Calculated properties

* GaAl$_{2}$Sb$_{3}$ (Imm2): PET-OMAD-S (machine-learned potential) volume per atom 28.9 Å³/atom
* In$_{4}$GeSb$_{2}$Se (I$\bar{4}$2m): r2SCAN+rVV10+SOC volume per atom 31.9 Å³/atom
* As1 Ga1 S4 (I4̄, tetragonal): MACE-MPA-0 (machine-learned potential) volume per atom 25.6 Å³/atom
* Ge$_{3}$TiO$_{8}$ (Pmmm): DFT-PBEsol volume per atom 9.7 Å³/atom
* MoW3O12 (Pm), +1.6% biaxial strain in the (001) plane: DFT-PBEsol volume per atom 14.2 Å³/atom
* Au2Hg2Sc2TeS5 (P1): PET-OMAD-S (machine-learned potential) volume per atom 24.4 Å³/atom
* phase III KNO$_{3}$: hybrid DFT (HSE06) volume per atom 16.1 Å³/atom [expt.: volume 15.04 Å³/atom (123 K, diffraction)]
* Sc$_{2}$ZnO$_{4}$ (R3m): DFT (r2SCAN) volume per atom 12.2 Å³/atom
* Hf$_{2}$ZnAl$_{3}$ (R$\bar{3}$m): DFT (r2SCAN) volume per atom 16.8 Å³/atom
* V$_{4}$Fe$_{3}$Co$_{3}$Al$_{2}$ (I4/mmm): optPBE-vdW volume per atom 11.9 Å³/atom
* MgHfO$_{3}$ (R3c): TPSS volume per atom 11.5 Å³/atom
* ordered Zn$_{2}$AsI$_{0.5}$Br$_{0.5}$ (I$\bar{4}$): DFT (LDA) volume per atom 24.8 Å³/atom